1. monoclinic Zr₂GeSi₃ (001) (C2/m), d_slab = 22.3 Å: LDA computed VBM–CBM gap 0.00 eV
2. tricopper antimonide, slab cut parallel to the (100) plane, thickness ≈ 9 Å, Ag substituted for the outermost Cu: r²SCAN computed VBM–CBM gap 0.00 eV
3. tetragonal CuPtHf₂ (110) (P4/mmm), d_slab = 7.0 Å: optB88-vdW computed VBM–CBM gap 0.00 eV
4. Cs3Rb5O4 (Cm): LDA computed VBM–CBM gap 0.72 eV
5. HfTaNbC3 (Imm2), (010) surface, 9.0 Å film: r2SCAN+SOC computed VBM–CBM gap 0.00 eV
6. orthorhombic Ge₂SSe (Pmc2₁): vdW-DF computed VBM–CBM gap 1.02 eV [experiment: Ge2SSe (alloy, Pnma): band gap = 1.38 eV (polarised absorption and photoreflectance)]
7. rhombohedral YTlS₂ (112̄0) (R3̄m), d_slab = 7.9 Å: HSE06@PBE computed VBM–CBM gap 2.52 eV
8. triclinic TiGeSi₂N₄O₂ (P1): r²SCAN computed VBM–CBM gap 2.98 eV
9. monoclinic Mo₂WS₆ (Cm), atomically thin sheet, 2 layers thick: PBEsol computed VBM–CBM gap 1.23 eV
10. Sb2SeTe2 (R3m), sheet, 1 layer: HSE06@PBE computed VBM–CBM gap 1.18 eV [experiment: bulk Sb2SeTe2 (alloy, R-3m): band gap = 0.38 eV (4.2 K, infrared transmission)]
11. orthorhombic Al₂SeS (100) (Pmn2₁), d_slab = 7.5 Å: r²SCAN computed VBM–CBM gap 1.82 eV
12. trigonal AlGaAsSb (112̄0) (P3m1), d_slab = 8.4 Å: HSE06@PBE computed VBM–CBM gap 1.59 eV